Calculated properties

With DFT (PBE), we obtain for the (010) surface of GeNiPdSi (space group Pmn2_1) (17.2 Å thick film) a work function φ of 4.7 eV.
Calculations on the (010) surface of indium(II) selenide (InSe) (space group Pnnm) (11.1 Å thick film) with DFT (PBEsol) yield a work function φ of 4.2 eV. Experiment gives InSe (R3m) a work function of 4.5 eV ((001) face, XPS secondary-electron cutoff).
With DFT (PBEsol), we obtain for a (001)-oriented film of chromium metal (Cr) (t ≈ 10 Å, outermost Cr atoms replaced with Mn) (remark: doubtful) a work function φ of 3.9 eV.
Calculations on the (001) surface of tantalum niobium carbide (Ta2NbC3) (space group Immm) (18.9 Å thick film) with DFT (LDA) yield a work function φ of 4.2 eV.
With DFT (PBE), we obtain for a sheet of HfTiS2Se2 (space group P2/m) (3 layers) a work function φ of 5.5 eV.
With DFT (LDA), we obtain for a sheet of Sn3GeTe2S2Se4 (remark: doubtful) a work function φ of 5.3 eV.
With DFT (PBEsol), we obtain for a two-dimensional (2D) nanosheet of niobium disulphide (NbS2) (space group R-3m) (3L) a work function φ of 5.4 eV.
Calculations on the (10-10) surface of CuAl3 (space group P-3m1) (9.7 Å film) with DFT (PBE) yield a work function φ of 4.0 eV.
With DFT (LDA), we obtain for the (100) surface of titanium tantalum silicide (TiTaSi4) (space group Pmma) (5.3 Å thick film) a work function φ of 4.8 eV.
Calculations on the (101) surface of barium chromium arsenide (BaCr2As2) (space group I4/mmm) (3.8 Å thick film) with DFT (PBEsol) (remark: not the ground state; doubtful) yield a work function φ of 3.9 eV.
Calculations on the (0001) surface of β-tin(IV) nitride (8.6 Å thick film) with PBE+D3 yield a work function φ of 5.5 eV.
Calculations on the (001) surface of IrCo2 intermetallic (space group C2/c) (10.4 Å thick film) with DFT (PBE) yield a work function φ of 5.1 eV.